* TaVCN (P3m1): revPBE computed E_gap 0.00 eV
* 1T-HfSe2: GW (G0W0@PBE) computed E_gap 0.85 eV; vs lab value: band gap 1.13 eV (1T octahedral layered)
* CuTaO3 (R-3c): r²SCAN computed E_gap 0.91 eV; vs lab value: band gap 2.23 eV (powder, diffuse reflectance)
* NbSTe (R3m): PBE+D3(BJ) computed E_gap 0.00 eV
* Sr2NbTiO6 (P4/mmm): GGA-PBEsol computed E_gap 0.00 eV
* Ga3AlSb2As2 (Pmm2), 2 + 2 superlattice: HSE06@PBE computed E_gap 0.85 eV
* NbVO4 (Cmmm), 1 + 1 superlattice: GGA-PBEsol computed E_gap 0.00 eV
* ordered GeSe0.5S0.5 (Pmc21): GW (G0W0@PBE) computed E_gap 1.21 eV; vs lab value: GeSe0.5S0.5 (alloy, Pnma): band gap 1.38 eV (polarised absorption and photoreflectance)